According to r²SCAN, FeThGe2 in P2_1/m has a maximum local magnetic moment of 1.94 μ_B, a saturation magnetisation μ_0M_s of 0.00 T, a modulus of the electron spin polarization P(EF) of 0.00 % and a magnetic energy difference ΔE = E_other − EFM (lowest-energy other order) of -51 meV per magnetic atom. According to r2SCAN+U+rVV10, copper germanate (CuGeO3) in C2/m has a maximum local magnetic moment of 0.74 μ_B, a saturation magnetisation μ_0M_s of 0.00 T and a magnetic energy difference ΔE = E_other − EFM (lowest-energy other order) of -13 meV per magnetic atom. At the r²SCAN level, AlTiIr2 in I4/mmm (remark: the magnetic order is undecided) shows a maximum local magnetic moment of 0.31 μ_B, a saturation magnetisation μ_0M_s of 0.16 T, a modulus of the electron spin polarization P(EF) of 0.00 % and a magnetic energy difference ΔE = E_other − EFM (lowest-energy other order) of 4.1 meV per magnetic atom. According to HSE06, iron(III) oxide (Fe2O3) in Pnnm has a maximum local magnetic moment of 3.65 μ_B, a saturation magnetisation μ_0M_s of 0.00 T and a magnetic energy difference ΔE = E_other − EFM (lowest-energy other order) of -348.8 meV per magnetic atom. Experiment gives Fe2O3 (α, corundum, R-3c) an ordered moment of 5 μB (for Fe, approximate, neutron diffraction). Experiment gives Fe2O3 (γ (maghemite)) a saturation magnetisation of 0.524 T. At the r²SCAN level, BiMn5 in P4/nmm (remark: the magnetic order is undecided) shows a maximum local magnetic moment of 3.94 μ_B, a saturation magnetisation μ_0M_s of 0.00 T, a modulus of the electron spin polarization P(EF) of 0.00 % and a magnetic energy difference ΔE = E_other − EFM (lowest-energy other order) of -240 meV per magnetic atom. At the r2SCAN+U+rVV10 level, cobaltic oxide (Co2O3) in Cm shows a maximum local magnetic moment of 2.95 μ_B and a saturation magnetisation μ_0M_s of 0.00 T. According to r²SCAN, Pt4IrCo4 in C2/m has a maximum local magnetic moment of 2.18 μ_B, a saturation magnetisation μ_0M_s of 0.98 T, a modulus of the electron spin polarization P(EF) of 54 % and a magnetic energy difference ΔE = E_other − EFM (lowest-energy other order) of 32.3 meV per magnetic atom. At the r²SCAN level, Mn2V2Ti in I4/mmm shows a maximum local magnetic moment of 1.45 μ_B, a saturation magnetisation μ_0M_s of 0.00 T, a modulus of the electron spin polarization P(EF) of 0.00 % and a magnetic energy difference ΔE = E_other − EFM (lowest-energy other order) of -6 meV per magnetic atom. According to r²SCAN, Ca2Fe2O5 in Pnma has a maximum local magnetic moment of 3.74 μ_B, a saturation magnetisation μ_0M_s of 0.00 T and a magnetic energy difference ΔE = E_other − EFM (lowest-energy other order) of -303.7 meV per magnetic atom. Experimentally, Ca2Fe2O5 (Pnma) has an ordered moment of 4.5 μB (for Fe, 4.2 K). According to r²SCAN, Co11Zr3B4 in P6/mmm has a maximum local magnetic moment of 1.79 μ_B, a saturation magnetisation μ_0M_s of 0.00 T, a modulus of the electron spin polarization P(EF) of 0.00 % and a magnetic energy difference ΔE = E_other − EFM (lowest-energy other order) of -8 meV per magnetic atom. At the r²SCAN level, Co2GeO6 in P42/mnm shows a maximum local magnetic moment of 0.61 μ_B, a saturation magnetisation μ_0M_s of 0.29 T, a modulus of the electron spin polarization P(EF) of 100 % and a magnetic energy difference ΔE = E_other − EFM (lowest-energy other order) of 10.3 meV per magnetic atom. According to r2SCAN+U, Fe4O5 in Cmcm has a maximum local magnetic moment of 3.89 μ_B, a saturation magnetisation μ_0M_s of 0.00 T and a magnetic energy difference ΔE = E_other − EFM (lowest-energy other order) of -93 meV per magnetic atom. According to r2SCAN+U, CuMg11Ni12O24 in C2/m has a maximum local magnetic moment of 1.65 μ_B, a saturation magnetisation μ_0M_s of 0.00 T and a magnetic energy difference ΔE = E_other − EFM (lowest-energy other order) of -115 meV per magnetic atom. At the r²SCAN level, W8CoCu7O32 in P1 shows a maximum local magnetic moment of 2.52 μ_B, a saturation magnetisation μ_0M_s of 0.00 T and a magnetic energy difference ΔE = E_other − EFM (lowest-energy other order) of -9 meV per magnetic atom. According to r²SCAN, Co2V2O7 in P-1 has a maximum local magnetic moment of 2.46 μ_B, a saturation magnetisation μ_0M_s of 0.00 T and a magnetic energy difference ΔE = E_other − EFM (lowest-energy other order) of -9 meV per magnetic atom. At the r2SCAN+rVV10 level, 3R-NbS2 in R3m shows a maximum local magnetic moment of 0.43 μ_B, a saturation magnetisation μ_0M_s of 0.00 T and a magnetic energy difference ΔE = E_other − EFM (lowest-energy other order) of -8 meV per magnetic atom. At the r²SCAN level, Al4Ga2Zn8Ni13FeTi2 in Amm2 (remark: the magnetic order is undecided) shows a maximum local magnetic moment of 1.82 μ_B, a saturation magnetisation μ_0M_s of 0.04 T, a modulus of the electron spin polarization P(EF) of 0.00 % and a magnetic energy difference ΔE = E_other − EFM (lowest-energy other order) of 1 meV per magnetic atom. According to r²SCAN, UThLa6O8Te5 in I4mm (remark: the magnetic order is undecided) has a maximum local magnetic moment of 1.80 μ_B, a saturation magnetisation μ_0M_s of 0.05 T and a modulus of the electron spin polarization P(EF) of 25 %. According to r²SCAN, TaMnGa2Al4 in P4/mmm has a maximum local magnetic moment of 2.68 μ_B, a saturation magnetisation μ_0M_s of 0.19 T, a modulus of the electron spin polarization P(EF) of 49 % and a magnetic energy difference ΔE = E_other − EFM (lowest-energy other order) of 10 meV per magnetic atom. At the r2SCAN+rVV10 level, Bi2RuSbO14Se2 in P-31c shows a maximum local magnetic moment of 1.52 μ_B, a saturation magnetisation μ_0M_s of 0.00 T and a magnetic energy difference ΔE = E_other − EFM (lowest-energy other order) of -33 meV per magnetic atom. According to r²SCAN, CdTi2Sb3 in P-4m2 has a maximum local magnetic moment of 0.44 μ_B, a saturation magnetisation μ_0M_s of 0.00 T, a modulus of the electron spin polarization P(EF) of 0.00 % and a magnetic energy difference ΔE = E_other − EFM (lowest-energy other order) of -5.2 meV per magnetic atom. At the GGA-PBEsol level, Sc7NaN7 in P4/mmm (remark: the magnetic order is undecided) shows a maximum local magnetic moment of 0.05 μ_B, a saturation magnetisation μ_0M_s of 0.04 T and a modulus of the electron spin polarization P(EF) of 37 %. At the r²SCAN level, Ni3GeSe2 in P6_3/mmc (remark: the magnetic order is undecided) shows a maximum local magnetic moment of 0.25 μ_B, a saturation magnetisation μ_0M_s of 0.07 T, a modulus of the electron spin polarization P(EF) of 7 % and a magnetic energy difference ΔE = E_other − EFM (lowest-energy other order) of 1 meV per magnetic atom. At the r²SCAN level, Fe3GaTe2 in P63/mmc (remark: the magnetic order is undecided) shows a maximum local magnetic moment of 2.84 μ_B, a saturation magnetisation μ_0M_s of 0.69 T, a modulus of the electron spin polarization P(EF) of 13 % and a magnetic energy difference ΔE = E_other − EFM (lowest-energy other order) of 1 meV per magnetic atom. When it is measured, the ordered moment is 1.76 μB (for Fe, 2 K, saturation magnetisation) and the saturation moment per atom is 0.8039 μB (hexagonal layered, 2 K, SQUID magnetometry).